Calculated properties

At the r2SCAN meta-GGA level, Ti4MoRh3 (P4/mmm) shows a D_calc of 8.241 g/cm3, an average nearest-neighbor distance of 2.660 Å, an a of 3.131 Å, a unit-cell parameter c of 12.26 Å and an average Rh-site bond length (14 nearest neighbors) of 2.870 Å.
At the PET-OMat-S (machine-learned potential) level, Ga₂In₂PSb₃ (P3m1, no. 156) shows a bulk modulus B_0 of 42 GPa.
According to DFT-LDA, intermetallic Mo₄CrMn₃ (P4/mmm, no. 123) (biaxial ε_∥ = +3%, (001) plane) has an electronic density of states near the Fermi level (within about 0.2 eV) of 1.333 states/eV per atom, a spin polarisation near the Fermi level of 44.49 % and a maximum site-projected spin moment of 1.508 Bohr magnetons.
At the TPSS level, the tantalum germanide TaGe (Fm3̄m, no. 225) shows a volume of 17.9 Å3/atom.
At the DFT (PBEsol) level, rock-salt stannous selenide (Fm3̄m, no. 225) shows a heat of formation of -0.45 eV atom⁻¹. Experimentally, SnSe (Pnma) has a formation enthalpy of -91 kJ/mol.
According to HSE06 hybrid DFT, intermetallic Y₂Pd₂In (P4/mbm, no. 127) (constrained to the Np₂Pd₂In lattice) has a calculated band-gap energy of 0.00 eV.
According to r2SCAN+rVV10, C₂₆H₁₈N₄Ni (Cmc2₁, no. 36) (pressure: 3 GPa) has an a of 19.97 Å, a cell parameter along the b axis of 12.39 Å, a unit-cell parameter c of 6.309 Å, a D_calc of 1.895 g/cm3, an average nearest-neighbor distance of 1.168 Å and a smallest first-neighbour distance of carbon of 1.079 Å. Experimentally, C26H18N4Ni (Cmc21) has a = 20.428, b = 12.905, c = 6.973 Å (150 K, diffraction, on the paper's own axes).
According to PET-OMat-S (machine-learned potential), Tl2BaPb2Te4 (C2/m) (remark: without LO-TO splitting) has a top zone-centre optical mode of 122 cm⁻¹.
At the rVV10 level, Ti4CrN4 (I4/m) shows a magnetization M of 0.08 μB per atom.
At the vdW-DF-C09 level, C₄H₆Cl₁₀Ge₄ (P1̄, no. 2) shows a m_h* (harmonic average over directions) of 1.786 m₀.
At the r2SCAN+D3(BJ) level, C₂₀H₂₀AsF₆O₄S₁₂ (P1̄, no. 2) (pressure: 1 GPa) shows a volume of 11.1 Å3/atom. Experimentally, C20H20AsF6O4S12 (P-1) at ambient pressure has a volume of 12.47 Å³/atom (293 K, diffraction).
At the DD-PBE0 level, the silver hafnium nitride AgHf₂N₃ (P3̄m1, no. 164) shows a calculated band-gap energy of 2.52 eV.
According to AM05, half-Heusler HfPbPt has an elastic modulus C44 of 64.24 GPa, a Poisson's ratio from the Hill-averaged bulk and shear moduli of 0.317, a longitudinal sound velocity v_l (polycrystalline) of 3.880 km s⁻¹, a v_t (polycrystal) of 2.010 km s⁻¹ and a θ_D from the mean sound velocity of 239.4 K.
At the rVV10 level, carbon dioxide phase III (biaxially strained by +2.25% in the (010) plane, cell otherwise fixed) (remark: without LO-TO splitting) shows a top zone-centre optical mode of 2291 cm⁻¹. Experiment gives CO2 (alpha-CO2 (cubic), Pa-3) a highest zone-centre phonon of 2344 cm⁻¹ (film, 65 K, infrared transmission spectroscopy).
At the WC level, CHf₂S MAX phase (biaxial ε_∥ = -3%, (0001) plane) shows a calculated band-gap energy of 0.00 eV.
At the r2SCAN meta-GGA level, the strontium tin zinc antimonide SrSnZnSb₂ (Cmc2₁, no. 36) shows an electronic density of states near the Fermi level (within about 0.2 eV) of 0.105 states/eV per atom.
At the r2SCAN meta-GGA level, NiSeO (P213) shows an optical reflectance for 589 nm light of 37.88 %, an index of refraction at 589 nm of 2.833, an Im(ñ) at 589 nm of 1.884, an index of refraction at 193 nm of 1.373 and an Im(ñ) at 193 nm of 1.015.
At the DFT (PBEsol) level, the niobium ruthenium nickel silicide NbRuNiSi₃ (R3m, no. 160) shows a heat of formation of -0.41 eV atom⁻¹.
According to DFT (PBEsol), In3Al2P2Sb3 (R3m) has a heat of formation of -0.13 eV atom⁻¹.
At the PET-OMat-S (machine-learned potential) level, PtPd3Ge2 (P-6m2) shows a bulk modulus B_0 of 157 GPa.
At the r2SCAN+SOC level, Al₂AsB₂P₃ (P3m1, no. 156) shows a heat of formation of -0.23 eV atom⁻¹.
At the rSCAN level, intermetallic MoCo₄Ga₃ (I4/mmm, no. 139) (remark: doubtful: it includes the strain energy of another functional's geometry) shows a heat of formation of -0.17 eV atom⁻¹.
At the SCAN level, intermetallic Pd₅Al₂ (C2/c, no. 15) (remark: doubtful: it includes the strain energy of another functional's geometry) shows a heat of formation of -0.76 eV atom⁻¹.
According to r2SCAN meta-GGA, MnP-type nickel monogermanide has an a of 5.326 Å, a cell parameter along the b axis of 3.434 Å, a unit-cell parameter c of 5.807 Å, a D_calc of 8.213 g/cm3, an average nearest-neighbor distance of 2.324 Å and a smallest first-neighbour distance of nickel of 2.324 Å. Measurements on it find a = 5.4, b = 3.45, c = 5.85 Å (powder, X-ray diffraction, on the paper's own axes).